Computed values

Crystal & Symmetry & Case & Method & Remark & Result & measured \\
\hline
CoPdNi2 & R3m & +2.4% biaxial strain in the (0001) plane & PBEsol & - & V/N 12 Å³/atom & - \\
Na2BiInTe4 & P2/m & - & MACE-MPA-0 (machine-learned potential) & - & V/N 32 Å³/atom & - \\
rhombohedral Hg6 Mg1 Te7 & #160 & - & HISS & - & calculated band gap E$_{g}$ 0.5 eV & - \\
SrAg2GaSi & C2 & - & MACE-MPA-0 (machine-learned potential) & - & V/N 22 Å³/atom & - \\
orthorhombic Ni1 Pd1 Si2 & #31 & fixed CoNiSi$_{2}$ cell & PBEsol & - & density of states within about 0.2 eV of the Fermi energy 0.270 states/eV per atom & - \\
trigonal F6 W1 Zn1 & #149 & - & PBEsol & - & stiffness matrix element C44 37.48 GPa; Hill-averaged Poisson ratio 0.317; polycrystalline longitudinal elastic wave velocity v$_{l}$ 3.825 km/s; transverse elastic wave velocity in the polycrystal 1.981 km/s; θ$_{D}$^el 284.2 K & - \\
BaAuSeF & P4/nmm & - & DD-RSH-CAM & - & calculated band gap E$_{g}$ 1.5 eV & - \\
Ti3Ag5 & Amm2 & - & HSE06 & - & E$_{form}$ 0.1 eV per atom & - \\
orthorhombic Mo1 N2 Ru1 Ti2 & #44 & - & PET-OMAD-S (machine-learned potential) & - & V/N 11 Å³/atom & - \\
trigonal ordered In$_{0.5}$Ga$_{0.5}$S$_{0.75}$Se$_{0.25}$ & #156 & - & r2SCAN+D3(BJ) & - & E$_{form}$ -0.7 eV per atom & - \\
CsRb2SbF6 & R3 & - & HSE06 & - & calculated band gap E$_{g}$ 5.6 eV & - \\
tetragonal In1 O4 V1 & #88 & - & r2SCAN+D3(BJ)-ATM & - & static dielectric constant ε$_{0}$ 20 & - \\
rhombohedral C1 Cr2 P2 & #166 & - & vdW-DF-cx & - & V/N 11 Å³/atom & - \\
tetragonal Cu1 O1 & #131 & (100) in-plane biaxial strain of +4.5% & r2SCAN+rVV10 & - & V/N 11 Å³/atom & unstrained Cu1 O1 (C2/c): volume = 10.13 Å³/atom (diffraction) \\
tetragonal As1 F2 O2 Y1 & #115 & - & HSE06 & - & calculated smallest direct gap 3.590 eV; median of the optical transition energies 7.771 eV & - \\
Zr2AuGa & P4/mmm & - & PBEsol & - & lowest ω$_{opt}$(Γ) (< 0 if imaginary) 93.74 1/cm; ρ$_{ab}$ (phonon-limited, 300 K) 23.40 μΩ-cm; phonon contribution to the c-axis resistivity at 300 K 49.02 μΩ-cm; electron-phonon coupling constant λ 0.612; electronic mean free path at T = 300 K 4.431 nm & - \\
tetragonal C1 Mo2 N2 Zr1 & #107 & fixed ZrNb$_{2}$CN$_{2}$ cell & HSE06 & - & calculated band gap E$_{g}$ 0.0 eV & - \\
Ni2Si & Pmmn & - & r2SCAN+rVV10 & - & density of states within about 0.2 eV of the Fermi energy 0.388 states/eV per atom; direction-averaged Drude plasma frequency 4.321 eV; direction-averaged ρλ 12.82 10⁻¹⁶ Ω m² & Ni2Si (Pnma): plasma energy = 2.4 eV (optical) \\
orthorhombic In2 La1 Rh2 Zn1 & #66 & - & r²SCAN & - & E$_{form}$ -0.6 eV per atom & - \\
orthorhombic Ag3 Cd2 & #71 & - & SevenNet-l3i5 (machine-learned potential) & - & E$_{form}$ -0.1 eV per atom & - \\
tetragonal Au1 Cu1 Se4 Sn1 Zn1 & #82 & - & PET-MAD-S 1.6 (machine-learned potential) & without LO-TO splitting & highest Γ-point phonon frequency 214 1/cm & - \\
tetragonal Hg1 S1 & #136 & - & AM05 & - & highest Gamma-point phonon wavenumber of the calculated cell 307.4 1/cm & - \\
rhombohedral ordered Mg$_{0.5}$Zn$_{0.5}$Te & #160 & - & DSH & - & calculated smallest direct gap 2.665 eV & - \\
trigonal Pd1 Te2 & #164 & - & HSE06 & - & density of states within about 0.4 eV of the Fermi energy 0.379 states/eV per atom & - \\
CdY4Se7 & Cm & - & PBEsol & - & incompressibility 68 GPa & - \\
orthorhombic C1 Hf1 N2 Ti2 & #44 & fixed Ti$_{2}$NbCN$_{2}$ cell & r²SCAN & - & electrical resistivity at 300 K 15 μΩ-cm & - \\
monoclinic Ag1 K1 O4 Zn3 & #8 & (010) in-plane biaxial strain of +0.8% & MACE-MPA-0 (machine-learned potential) & without LO-TO splitting & highest Γ-point phonon frequency 515 1/cm & - \\
trigonal Ge1 I6 Sb1 Tl1 & #149 & - & r²SCAN & - & V/N 44 Å³/atom & - \\
orthorhombic C1 Si5 & #44 & - & LDA & - & density of states within about 0.2 eV of the Fermi energy 0.080 states/eV per atom; direction-averaged Drude plasma frequency 1.568 eV; direction-averaged ρλ 92.72 10⁻¹⁶ Ω m² & - \\
Ta2W2Nb & C2/m & - & r2SCAN+SOC & - & density of states within about 0.2 eV of the Fermi energy 0.889 states/eV per atom & - \\
Sr5Se4Te & Immm & +1.2% uniaxial strain along [001] & PET-OMat-S (machine-learned potential) & - & V/N 33 Å³/atom & - \\
MoPtSe4 & P-6m2 & - & r2SCAN+rVV10 & - & lowest ω$_{opt}$(Γ) (< 0 if imaginary) 21.28 1/cm & - \\